Computed values

Within PBE+D3(BJ), Bi2Te in P4/nmm (at 0.5 GPa) is found to have a lattice constant a of 3.893 Å, a lattice constant c of 11.74 Å, a density of 10.18 g/cm³, a mean distance to the nearest neighbour of 3.225 Å, a shortest distance from Te to its first shell of neighbours of 3.186 Å and a longest distance from Te to its first shell of neighbours of 3.186 Å.

Within PET-OMAD-S+D3(BJ) (machine-learned potential), ScNbP2I2 in Pm is found to have an energy of formation of -0.76 eV per atom.

Within PET-OMat-S (machine-learned potential), cubic CsGeCl3 in Pm-3m is found to have a longitudinal speed of sound in a polycrystal of 3.659 km/s, a transverse speed of sound in a polycrystal of 2.024 km/s and an elastic Debye temperature of 214.7 K.

In3Ga2AlP6 in Cm (+1.5% biaxial strain in the (001) plane) was studied in DFT-LDA, where its volume equals 22.6 Å³ per atom.

Within SevenNet-l3i5 (machine-learned potential), CsKHCl in P4mm (-1.2% uniaxial strain along [001]) is found to have a volume of 33.8 Å³ per atom.

Within DFT-LDA, willemite-II silicon nitride in I-43d (+1% uniaxial strain along [111]) is found to have a volume of 9.5 Å³ per atom. Experiment gives unstrained Si3N4 (P63/m) a volume of 10.40 Å³/atom (295 K, diffraction).

beta-NaFeO2-type magnesium silicon nitride (-1.2% biaxial strain in the (010) plane) was studied in PBE0@PBE, where its theoretical smallest direct gap equals 6.700 eV. In experiments on MgSiN2 (Pna21), the smallest direct gap is 6.35 eV (film, optical transmittance).

zinc-blende CdTe in F-43m (+2.4% biaxial strain in the (001) plane) was studied in GW (G0W0@LDA), where its theoretical band gap equals 0.98 eV. Experiment gives unstrained CdTe (zinc blende, F-43m) a band gap of 1.5 eV.

ordered Mg0.5Hg0.5Se0.5Te0.5 in R3m (-3% uniaxial strain along [1-100]) was studied in GGA-PBEsol, where its lowest optical phonon at the zone centre (negative if imaginary) equals 27.59 cm⁻¹.

copper diphosphide in P21/c (+1.6% uniaxial strain along [010]) was studied in PET-OMAD-S+D3(BJ) (machine-learned potential), where its volume equals 15.1 Å³ per atom. As measured, unstrained CuP2 (P21/c) has a volume of 16.14 Å³/atom (diffraction).

Ru2Ir5Co5 in P3m1 was studied in PET-OMat-S (machine-learned potential), where its shear modulus (Hill average) equals 127.8 GPa, its Young's modulus (Hill average) equals 326.0 GPa, its elastic constant C11 equals 450.5 GPa, its elastic constant C12 equals 148.9 GPa, its elastic constant C13 equals 137.0 GPa and its elastic constant C33 equals 427.8 GPa.

Within SevenNet-l3i5+D3(BJ) (machine-learned potential), Cd2SSe in R3m (-1% biaxial strain in the (0001) plane) is found to have a lowest optical phonon at the zone centre (negative if imaginary) of 30.80 cm⁻¹.